Computed values

crystal; symmetry; system; experiment; method; volume [Å³ per atom]
LiAgZnBr4; I-4; -; -; HSE06; 29.7
ScKO₂; P4/nmm, No. 129; -; -; LAK; 16.9
chalcopyrite cadmium germanium phosphide; -; uniaxial strain ε = -1% along [001]; unstrained CdGeP2 (I-42d): volume = 22.15 Å³/atom (diffraction); HSE06; 22.4
Al₂ScYN₄; C2/m, No. 12; (010) in-plane biaxial strain of -1.2%; -; MACE-MPA-0+D3(BJ) (machine-learned potential); 10.3
Al₄P₃N; P-43m, No. 215; -; -; WC; 17.4
magnesium telluride; P4/nmm, No. 129; -; MgTe (P63mc): volume = 32.42 Å³/atom (diffraction); r²SCAN+D3(BJ); 31.1
GaHgAsTe; Cm, No. 8; -; -; r2SCAN; 28.5
Mg2GeO4; Fd-3m; -; volume = 10.01 Å³/atom (diffraction); PET-OMat-S (machine-learned potential); 10.4